Simulation summary

With GGA-PBEsol, we obtain for CaC2-type BaO2 a V/N of 16.0 Å³ per atom. Experimentally, it has a volume of 16.33 Å³/atom (diffraction).